Computed values

When ZrFeO3 (#148) (on the lattice of MnZrO3) is calculated with GGA-PBEsol, the net magnetic moment μ is 0.0 μ_B/atom. We ran rSCAN on MnHgTe2 (#160) (remark: not the ground state) and found that its net magnetic moment μ is 1.2 μ_B/atom. We ran GGA-PBE on VTlK2F6 (#225) and found that its net magnetic moment μ is 0.2 μ_B/atom. We ran DFT-LDA on VZrHfTe6 (#156) and found that its net magnetic moment μ is 0.1 μ_B/atom. When Mn2P2O7 (#14) (-1.6% biaxial strain in the (001) plane) is calculated with HSE (remark: not the ground state), the net magnetic moment μ is 0.9 μ_B/atom. When V3CrCuO10 (#12) is calculated with r²SCAN, the net magnetic moment μ is 0.1 μ_B/atom. We ran AM05 on Ni2CoMn (#47) (+0.5% uniaxial strain along [001]) and found that its net magnetic moment μ is 0.0 μ_B/atom. When Sr2V3Ag2O10 (Fmm2) is calculated with PBE+U, the net magnetic moment μ is 0.1 μ_B/atom. When Ti2CoZnCa6O12 (#155) is calculated with DFT-LDA, the net magnetic moment μ is 0.1 μ_B/atom. We ran GGA-PBEsol on CdI2-type FeCl2 (started as octahedral (1T)) and found that its net magnetic moment μ is 1.3 μ_B/atom. Measurements on FeCl2 (R-3m) find a saturation moment per atom of 1.467 μB (single crystal, in a saturating field, 4.2 K, saturation magnetisation above the metamagnetic transition). When FePO3 (#160) (-1.5% biaxial strain in the (0001) plane) is calculated with GGA-PBEsol, the net magnetic moment μ is 0.0 μ_B/atom. When ReMoTe4 (#187) is calculated with DFT-LDA, the net magnetic moment μ is 0.0 μ_B/atom. When a sheet of TiCl3 is calculated with r2SCAN+rVV10, the net magnetic moment μ is 0.2 μ_B/atom. We ran WC on MnP-type FeP (#62) and found that its net magnetic moment μ is 0.0 μ_B/atom. We ran GGA-PBEsol on InVLu (#42) (+1.5% biaxial strain in the (010) plane) and found that its net magnetic moment μ is 0.0 μ_B/atom. When CuHf (Pm-3m) is calculated with r²SCAN (remark: doubtful), the net magnetic moment μ is 0.0 μ_B/atom. We ran GGA-PBE on SnVS4 (#65) (at 6 GPa) and found that its net magnetic moment μ is 0.2 μ_B/atom. When CoCd2MgO4 (#156) is calculated with PBEsol+U (remark: not the ground state), the net magnetic moment μ is 0.4 μ_B/atom. We ran GGA-PBEsol on NiAlLa2O6 (#123) (-1% biaxial strain in the (001) plane) and found that its net magnetic moment μ is 0.0 μ_B/atom. We ran r²SCAN on CoKAsO4 (#148) and found that its net magnetic moment μ is 0.4 μ_B/atom. In experiments on it, the saturation moment per atom is 0.3143 μB (powder, in a saturating field, 2 K, SQUID magnetisation). When Cu3Au-type PtNi3 (+1.5% biaxial strain in the (001) plane) is calculated with GGA-PBE, the net magnetic moment μ is 0.6 μ_B/atom. In experiments on unstrained PtNi3 (Cu3Au type, Pm-3m), the saturation moment per atom is 0.415 μB (0 K, ordered state). When VFeO4-II (+1.5% shear strain between [001] and [010]) is calculated with RPBE (remark: not the ground state), the net magnetic moment μ is 0.8 μ_B/atom. We ran DFT-LDA on AlCo2Cr (#225) (+1.5% biaxial strain in the (111) plane) and found that its net magnetic moment μ is 0.7 μ_B/atom. In the lab, unstrained AlCo2Cr (Fm-3m) shows a saturation moment per atom of 0.388 μB. When Cu2NiRu (#123) is calculated with LAK, the net magnetic moment μ is 0.7 μ_B/atom. When FeBiO3 (#161) (+2% biaxial strain in the (10-10) plane, other dimensions held) is calculated with r²SCAN, the net magnetic moment μ is 0.9 μ_B/atom. Experimentally, FeBiO3 (perovskite) has a saturation moment per atom of 0.01 μB (in a saturating field, 5 K, weak ferromagnetism of canted antiferromagnet, epitaxial film, SQUID magnetometry). When Cr4MgS8 (#160) (+4.5% uniaxial strain along [11-20]) is calculated with DFT-LDA, the net magnetic moment μ is 0.8 μ_B/atom. When HfMoV2O8 (P2) is calculated with GGA-PBE, the net magnetic moment μ is 0.3 μ_B/atom. When Bi2MnFeO6 (R3) is calculated with GGA-PBEsol, the net magnetic moment μ is 0.7 μ_B/atom. We ran PBE+U on MnSrSi3O9 (#188) and found that its net magnetic moment μ is 0.0 μ_B/atom. We ran PBE+U on Pb3NiAu10O12 (#5) and found that its net magnetic moment μ is 0.1 μ_B/atom. When PrN (#225) is calculated with r²SCAN, the net magnetic moment μ is 1.0 μ_B/atom. When SnCo3K2F12 (#166) is calculated with r²SCAN, the net magnetic moment μ is 0.2 μ_B/atom.